First-principles data

We ran MACE-MPA-0 (machine-learned potential) on monoclinic SrEuCa₂Mg₂P₂As₂ (space group Cm) (superlattice, 1/1 stacking) and found that its enthalpy of formation is -1.08 eV/atom.
We ran r2SCAN meta-GGA on orthorhombic BaPdRuSiGe (space group C222) (superlattice, 2/2 stacking) and found that its R(589 nm) is 43.75 %, its RI at 589 nm is 2.784, its extinction coefficient at 589 nm is 2.340, its RI at 193 nm is 1.736 and its extinction coefficient at 193 nm is 1.524.
When orthorhombic LaPrFe₂Ge₆ (space group Pmn2₁) (superlattice, 2/2 stacking) is calculated with PET-OMat-S (machine-learned potential), the enthalpy of formation is -0.51 eV/atom.
We ran r2SCAN meta-GGA on monoclinic NiIrGe₂ (space group P2₁/c) (superlattice, 2/2 stacking) and found that its R(589 nm) is 50.17 %, its RI at 589 nm is 3.834, its extinction coefficient at 589 nm is 2.722, its RI at 193 nm is 1.844 and its extinction coefficient at 193 nm is 2.548.
We ran DFT-LDA on CsCl-type PdAl and found that its electronic DOS in a window of about ±0.4 eV centered on the Fermi energy is 0.317 states/eV per atom.
We ran DFT (PBEsol) on Fe4MnCoPt2 (space group P-6m2) (1 + 1 superlattice) (remark: doubtful) and found that its net spin moment is 1.29 μB per atom.
When cubic ordered RuSi₀.₅Ge₀.₅ (space group Fm-3m) (superlattice, 1/1 stacking) is calculated with r2SCAN meta-GGA, the electronic DOS in a window of about ±0.4 eV centered on the Fermi energy is 0.165 states/eV per atom.
When hcp Au is calculated with EAM (force field), the volume per atom is 17.0 A^3/atom. When it is measured, the volume is 17.77 Å³/atom (diffraction).
We ran r2SCAN meta-GGA on anatase TiO2 (space group I41/amd) and found that its theoretical bandgap energy is 2.53 eV. As measured, TiO2 (I41/amd) has a band gap of 3.28 eV (anatase, commercial powder, 9 m2/g).
When orthorhombic SrYLuH₈ (space group Pmm2) (superlattice, 2/2 stacking) is calculated with r2SCAN meta-GGA, the volume per atom is 14.2 A^3/atom.
When CaMgGeSiN4 (space group I-4) (1 + 1 superlattice) is calculated with HSE06 hybrid DFT, the ρ is 3.907 g/cm³, the mean nearest-neighbor separation is 1.887 Å, the lattice constant a is 5.053 Å, the c-axis lattice parameter is 7.363 Å, the Ca–neighbour distance averaged over the 4 closest atoms is 2.350 Å and the Mg–neighbour distance averaged over the 4 closest atoms is 2.170 Å.
When tetragonal CaPd₂GeSi (space group P4/nmm) is calculated with MACE-MPA-0 (machine-learned potential), the enthalpy of formation is -0.73 eV/atom.
When orthorhombic InNbO₄ (space group P2₁2₁2) is calculated with HSE06 hybrid DFT, the lattice constant a is 4.811 Å, the unit cell dimension b is 5.137 Å, the c-axis lattice parameter is 5.865 Å, the ρ is 6.225 g/cm³, the mean nearest-neighbor separation is 1.991 Å and the In–neighbour distance averaged over the 4 closest atoms is 2.082 Å.
When a 2D slab of CdBr₂ (parallel-stacked bilayer, Br on top of Br) is calculated with DFT-LDA, the ionisation energy is 7.25 eV.
We ran MACE-MPA-0 (machine-learned potential) on hexagonal AgNiIn₂ (space group P-6m2) and found that its incompressibility is 66 GPa.
We ran HSE06 hybrid DFT on rhombohedral HfTiFe₃As₂ (space group R3m) (superlattice, 1/1 stacking) and found that its theoretical bandgap energy is 1.49 eV.
When tetragonal BaPtInGe₂ (space group I4mm) is calculated with DFT (PBEsol), the θ_D from elastic constants is 244.7 K.
When trigonal Ca₂Ni₃CuSi₂ (space group P3m1) is calculated with v2-sregTM, the electronic DOS in a window of about ±0.4 eV centered on the Fermi energy is 0.505 states/eV per atom.
When Ta5V5Cu2 (space group Pmmm) (1 + 1 superlattice) is calculated with PET-OMAD-S (machine-learned potential), the enthalpy of formation is 0.13 eV/atom.
We ran HSE06 hybrid DFT on HfZrGe2 (space group Pmc21) (2 + 2 superlattice) and found that its enthalpy of formation is -0.82 eV/atom.
We ran BEEF-vdW on monoclinic ZrSnSSe₃ (space group Cm) and found that its electronic DOS in a window of about ±0.4 eV centered on the Fermi energy is 0.252 states/eV per atom.
When tetragonal SnSe₂ (space group I-42d) is calculated with r2SCAN meta-GGA, the volume per atom is 32.4 A^3/atom. Measurements on SnSe2 (P-3m1) find a volume of 25.74 Å³/atom (diffraction).
When tetragonal AuCu₃ (space group I4/mmm) is calculated with r2SCAN meta-GGA, the enthalpy of formation is -0.04 eV/atom. When AuCu3 (phase not stated) is measured, the formation enthalpy is -27.5 kJ/mol (298 K).
When Nb2NiPt (space group Pmm2) (1 + 1 superlattice) is calculated with PET-OMat-S (machine-learned potential), the Hill shear modulus is 66.44 GPa, the polycrystalline Young's modulus (Hill) is 179.9 GPa, the maximum zone-centre phonon frequency ω_max of the modelled cell is 219.7 cm⁻¹, the ν_VRH is 0.353, the speed of sound (longitudinal, polycrystalline) is 5.012 km s⁻¹ and the polycrystalline transverse sound velocity is 2.385 km s⁻¹.